Simulation summary

| Formula | Space group | System | Method | Remark | Result | experiment |
|---|---|---|---|---|---|---|
| Y₃Rh₂Au | P4/mmm, #123 | - | PET-OMat-S (machine-learned potential) | - | formation energy -0.86 eV per atom | - |
| RbKNaAs | P6₃mc, #186 | - | PBEsol | - | volume 33.5 Å³ per atom | - |
| VW₃O₈ | Immm, #71 | -1.2% uniaxial strain along [001] | PBEsol | doubtful: the cell isn't fully relaxed | density of states within about 0.4 eV of the Fermi level 0.421 states/eV per atom; largest spin moment on one atom 0.000 μB; energy relative to the unstrained cell 4.910 meV/atom; uniaxial stress, positive in tension -6.370 GPa | - |
| Pt₆Zn₃Al₂Ga | Cmmm, #65 | - | PBEsol | - | density of states within about 0.4 eV of the Fermi level 0.256 states/eV per atom; shear modulus (Hill average) 73.74 GPa; Young's modulus (Hill average) 197.1 GPa; Poisson's ratio (Hill average) 0.337; longitudinal speed of sound in a polycrystal 4.532 km/s; transverse speed of sound in a polycrystal 2.250 km/s | - |
| chalcopyrite CuAlS2 | I-42d | +4.5% shear strain between [100] and [001] | PBEsol+D3(BJ) | - | hole mass (harmonic mean over directions) 0.747 m_e | unstrained CuAlS2 (I-42d): hole mass 1.1 m_e (single crystal, heavy holes, topmost valence band V1, from exciton translation mass 1.0-1.3, exciton reflectivity analysis) |
| SrCaAu₂Al₂ | P3̄m1, #164 | - | OFR2 | - | computed band gap 0.00 eV | - |
| tetragonal TlInTe₂ | - | -1% biaxial strain in the (100) plane | PET-OMat-S (machine-learned potential) | - | volume 34.5 Å³ per atom | unstrained TlInTe2 (I4/mcm): volume 32.28 Å³/atom (diffraction) |
| PdIn | Pm-3m | +3% biaxial strain in the (111) plane | GW (G₀W₀@PBE) | doubtful | mean Fermi velocity 9.603 10⁵ m/s | - |
| Ga₃Al₂N₄P | R3m, #160 | at 6 GPa | PBEsol | - | volume 12.0 Å³ per atom | - |
| Hf₂GeSiO₈ | I4̄, #82 | +1.5% biaxial strain in the (001) plane | r2SCAN | - | electron effective mass 1.44 electron masses | - |
| Na3Tl3Ga2N6 | P-6 | - | SevenNet-l3i5 (machine-learned potential) | - | lowest optical phonon at the zone centre (negative if imaginary) 44.44 cm⁻¹ | - |
| GaAlP₂ | P4̄m2, #115 | at 2 GPa | GFN1-xTB (tight binding) | - | volume 21.3 Å³ per atom | - |
| rock-salt CdTe | Fm3̄m, #225 | -0.75% biaxial strain in the (110) plane | MACE-MPA-0 (machine-learned potential) | - | energy relative to the unstrained cell 0.725 meV/atom; mean in-plane stress, positive in tension -0.538 GPa | - |
| Tl₂Ga₂S₃Se | R3m, #160 | - | HSE06+D3(BJ) | doubtful: it includes the strain energy of another functional's geometry | formation energy -0.45 eV per atom | - |
| CdWSe₄ | P2/c, #13 | - | PET-OMat-S (machine-learned potential) | without LO-TO splitting | highest zone-center phonon 261 cm⁻¹ | - |
| TiAgZn2 | Fm-3m | - | r2SCAN | - | elastic constant C44 77.45 GPa; Poisson's ratio (Hill average) 0.327; longitudinal speed of sound in a polycrystal 4.800 km/s; transverse speed of sound in a polycrystal 2.435 km/s; elastic Debye temperature 328.3 K | - |